| Formula | Space group | System | experiment | Method | Average volume per atom [Å3/atom] |
|---|---|---|---|---|---|
| Sc₂WN₄ | #139 | - | - | r²SCAN | 11 |
| Fe₃ScO₆ | #206 | - | - | r2SCAN+U | 11 |
| Ba₂O(O₂) | #141 | - | - | r²SCAN | 19 |
| CuGaMoO₅ | #7 | - | - | r²SCAN | 14 |
| Y₂SbO₅ | #2 | - | - | r2SCAN+rVV10 | 14 |
| Ge₅Si₃O₁₆ | #65 | - | - | HSEsol | 9 |
| iron diboride | #166 | - | FeB2 (P6/mmm): volume = 8.12 Å³/atom (diffraction) | r²SCAN | 8 |
| Mn₂F₅ | #15 | - | - | r2SCAN+U+rVV10 | 13 |
| TaSiO₄ | #5 | - | - | r²SCAN | 14 |
| Ca₅Nb₃O₁₂ | #2 | - | - | r²SCAN | 13 |
| ZrMo₂O₅ | #223 | - | - | r²SCAN | 12 |
| Mg₂Al₂O₅ | #10 | - | - | r²SCAN | 9 |
| indium | #63 | spin-restricted | In (I4/mmm): volume = 26.14 Å³/atom (diffraction) | r²SCAN | 27 |
| WCoB | #62 | - | volume = 10.20 Å³/atom (diffraction) | r²SCAN | 10 |
| Ta₂Bi₂O | #1 | - | - | r2SCAN+rVV10 | 23 |
| InTiN₂ | #143 | - | - | r²SCAN | 13 |